First-principles data

PET-MAD-S 1.6 (machine-learned potential) predicts that the CaCuP(11-20) surface [P6$_{3}$/mmc, #194] (6.1 Å film) has a surface formation energy of 1.3 J m⁻².

SevenNet-l3i5 (machine-learned potential) predicts that TaV3Zr4C4N4 [P3m1] has an elastic constant C$_{44}$ of 59.32 GPa, a highest Γ-point phonon frequency of the simulation cell of 686.2 cm-1 and an E$_{mix}$ (ref. TaZrCN and VZrCN, both P3m1) of 2.226 meV per atom.

HSE06 predicts that a neutral C vacancy (next to 2 C and 2 Si) in C3Si [P-4m2] (under +1% of biaxial strain in the (001) plane, 32-atom cell) has a calculated largest energy gap near the Fermi level of 0.746 eV, a calculated electronic gap between occupied and empty levels of 0.000 eV and a largest on-site spin moment of 0.000 Bohr magnetons.

r²SCAN predicts that GeSiO$_{4}$ [P2/c, #13] has an E$_{f}$ of -2.3 eV/atom.

LDA gives CsHgSbS3 [Cmc21] an E$_{f}$ of -0.6 eV/atom.

LDA gives a sheet of ZrSnSSe3 [Cm] (2 layers) a hole conductivity effective mass (directional harmonic mean) of 0.281 mₑ.

r²SCAN predicts that MgZnO$_{2}$ [P3m1, #156] has a calculated largest energy gap near the Fermi level of 1.930 eV and a calculated electronic gap between occupied and empty levels of 1.930 eV. Experiment gives Mg0.5Zn0.5O (alloy) a band gap of 4.5 eV (film, metastable solid solution).

PBEsol predicts that Sr$_{4}$HfTiNb$_{2}$O$_{12}$ [I4/mmm, #139] has an E$_{f}$ of -3.2 eV/atom.

PBE predicts that the CdMgSSe(11-20) surface [P3m1, #156] (8.3 Å film) has an electron affinity χ of 4.0 eV.

r²SCAN gives the orthorhombic zinc silicon nitride(100) surface [Pna2$_{1}$, #33] (13.1 Å film) an ionization energy of 5.7 eV.

LAK gives a free-standing 2D crystal of ScSnSbTe$_{4}$ [R3m, #160] (1 layer) a calculated bandgap energy of 0.6 eV.

PBE predicts that NiWO4 [P2/c] has a largest on-site spin moment of 1.555 Bohr magnetons. Experimentally, it has an ordered moment of 2.25 μB (for Ni, by neutron diffraction, on a single crystal).

r²SCAN gives a Bi atom occupying a Se lattice site in CuRh$_{2}$Se$_{4}$ [I4$_{1}$/amd, #141] (1 in 16) a near-Fermi-level density of states (DOS, window half-width ≈ 0.4 eV) of 0.361 states/eV per atom.

r²SCAN predicts that a neutral Zn vacancy in MgZnSe2 [P3m1] (36-atom cell) has a calculated largest energy gap near the Fermi level of 1.979 eV and a calculated electronic gap between occupied and empty levels of 0.000 eV.

revPBE predicts that a free-standing 2D crystal of MoW$_{3}$Te$_{8}$ (remark: doubtful: it includes the strain energy of another functional's geometry) has an E$_{mix}$ (reference: MoTe$_{2}$ and WTe$_{2}$ sheets of the same type) of -0.344 meV per atom.

r²SCAN gives a Ge atom occupying a Si lattice site (site 1 of 2) in PtPdSi$_{2}$ [P2$_{1}$/m, #11] (6.25% Ge) a length of lattice vector a of 5.597 Å, a b of 3.570 Å, a length of lattice vector c of 6.023 Å, a mean distance between the dopant and its 8 nearest neighbours of 2.656 Å and an atomic volume change ΔΩ/Ω$_{0}$ of 0.588 %.